Calculated properties

| crystal | space group | system | method | remark | result | experimental value |
|---|---|---|---|---|---|---|
| Hf₂ZrSe₃Te₃ | #8 | freestanding sheet, 2 layers | PBE+D3(BJ) | - | density of states within about 0.2 eV of the Fermi energy 0.200 states/eV per atom | - |
| InGaAs2 | P3m1 | (11-20) surface, 8.3 Å film | r2SCAN0 | - | electron affinity (EA) 3.30 eV | - |
| CuAl2-type Fe₂B(101) | - | 8.0 Å film | DFT (PBE) | - | magnetic moment 1.30 μB/atom | - |
| BaSi(001) | #63 | 6.1 Å film | PBE+D3(BJ) | - | calculated band-gap energy 0.00 eV | - |
| ordered Sc₀.₂₅Ga₀.₂₅Al₀.₅N(010) | #8 | 6.5 Å film | DFT (PBE) | - | electron affinity (EA) 2.77 eV | - |
| Mo3MnAl2 | P4mm | (110) surface, 6.6 Å film | DFT (PBEsol) | doubtful | E_vac − EF 4.77 eV | - |
| In2GaSeS3 | P3m1 | Sb substituting for In (6-fold site), 1 in 8 | DFT-LDA | - | substitution energy 1.33 eV | - |
| CaCu₂Si₂ | #139 | - | DFT (PBE) | - | density of states within about 0.4 eV of the Fermi energy 0.320 states/eV per atom | - |
| ordered ZrSi₀.₅Ge₀.₅ | #31 | - | PET-MAD-S 1.6 (machine-learned potential) | - | polycrystalline shear modulus in the Voigt-Reuss-Hill approximation 76.98 GPa; isotropic Young's modulus in the Voigt–Reuss–Hill (VRH) scheme 190.8 GPa | - |
| Sn₃PtSe₈ | #10 | substitutional Ga impurity at the Sn site (site 3 of 3), 1 in 6 | PBE+D3(BJ) | - | cell length a 6.639 angstrom; b lattice parameter 3.835 angstrom; c lattice constant 10.88 angstrom; average of the 6 shortest interatomic distances from the doping site 2.636 angstrom; relative change in mean atomic volume -3.967 % | - |
| RbNaHI(110) | #99 | 6.1 Å film | PBE+D3(BJ) | - | ionisation energy 4.58 eV | - |
| ZrSiC₂ | #156 | substitutional Sc impurity at the Zr site (site 1 of 2), 1 in 8 | DFT (PBE) | doubtful | total spin magnetic moment of the cell 0.135 μB; max. atomic spin moment ms 0.011 μB | - |
| ordered Si₀.₅Ge₀.₅C | #115 | substitutional N impurity at the C site (next to 4 Si), 1 in 16 | r2SCAN meta-GGA | doubtful | total spin magnetic moment of the cell 0.109 μB; max. atomic spin moment ms 0.004 μB | - |
| CoNiPtSi₆ | #44 | - | PET-OMat-S (machine-learned potential) | - | bulk elastic modulus 163 GPa | - |
| InGaScAlO₆ | #8 | - | AM05 | doubtful: it includes the strain energy of another functional's geometry | mixing energy relative to InGaAl₂O₆ and InGaSc₂O₆ in the Cm structure 57.39 meV/atom | - |
| YGe₃(001) | #63 | 9.7 Å film | r2SCAN+SOC | - | E_vac − EF 4.09 eV | - |
| Mg₂ZnO₃ | #164 | neutral missing O atom (next to 6 Mg), under +1.2% of biaxial strain in the (0001) plane ({111} on the underlying cubic axes), 24-atom cell, from the pure elements | DFT (PBE) | - | E_form 6.64 eV | - |
| ordered Sn₀.₅Ge₀.₂₅Si₀.₂₅ | #156 | - | r2SCAN meta-GGA | - | cell length a 4.262 angstrom; c lattice constant 14.21 angstrom | - |
| orthorhombic AgInS₂(010) | - | 16.3 Å film | HSE06@PBE | - | calculated lowest direct band-gap energy E_dir 1.926 eV | bulk AgInS2 (Pna21): band gap 1.94 eV (powder, diffuse reflectance) |
| AgCu₂Sn | #11 | - | DFT (PBEsol) | doubtful: it includes the strain energy of another functional's geometry | E_form 0.03 eV per atom | - |
| ordered In₀.₂₅Ga₀.₇₅Sb | #215 | - | PET-MAD-S 1.6 (machine-learned potential) | - | longitudinal acoustic velocity (polycrystalline average) 3.801 km s⁻¹; vt (polycrystal) 2.156 km s⁻¹; θD from the mean sound velocity 228.6 K | - |
| In₂GaSe₃ | #8 | freestanding sheet, 1 layer | PET-OMat-S+D3(BJ) (machine-learned potential) | - | cleavage energy Ecl 0.31 J/m² | - |
| CdZn₂O₃ | #146 | - | PBE0 | - | calculated largest spacing between adjacent energy levels near the Fermi level 2.478 eV; calculated electronic gap between occupied and empty levels 2.478 eV | - |
| LaIrNiAs₂(100) | #129 | 6.5 Å film | r2SCAN meta-GGA | doubtful: it includes the strain energy of another functional's geometry | surface energy γ 1.13 J/m² | - |
| Pt₃S₂Se₄ | #164 | neutral Pt-on-Se antisite defect (site 2 of 2), 36-atom cell, from the pure elements | PBE+D3(BJ) | - | E_form 0.99 eV | - |
| Co3NiSi8 | Cmmm | neutral Si vacancy (next to 2 Co and 2 Ni), 24-atom cell, from the pure elements | DFT (PBE) | doubtful: it includes the strain energy of another functional's geometry | E_form 2.24 eV | - |
| InAlO₃ | #155 | - | PBE0@PBE | - | calculated largest spacing between adjacent energy levels near the Fermi level 4.896 eV; calculated electronic gap between occupied and empty levels 4.896 eV | - |
| anatase HfO₂(001) | - | 5.2 Å film | r2SCAN meta-GGA | - | calculated lowest direct band-gap energy E_dir 4.551 eV | bulk HfO2 (phase not stated): smallest direct gap 5.9 eV |
| Ta₂NbRu₃(110) | #123 | 8.7 Å film | DFT (PBE) | - | surface energy γ 2.23 J/m² | - |
| Ga4AlSb5 | R3m | - | PET-OMAD-S+D3(BJ) (machine-learned potential) | - | polycrystalline shear modulus in the Voigt-Reuss-Hill approximation 26.48 GPa; isotropic Young's modulus in the Voigt–Reuss–Hill (VRH) scheme 68.22 GPa; elastic constant C11 95.00 GPa; elastic constant C12 36.01 GPa; elastic constant C13 29.77 GPa; elastic constant C33 101.6 GPa | - |
| AlB2-type YB₂ | - | substitutional Zr impurity at the Y site, 1 in 8 | r2SCAN meta-GGA | - | substitution energy -1.02 eV | - |
| 3R-WS₂ | - | freestanding sheet, 1 layer | PET-MAD-S 1.6+D3(BJ) (machine-learned potential) | - | cleavage energy Ecl 0.50 J/m² | - |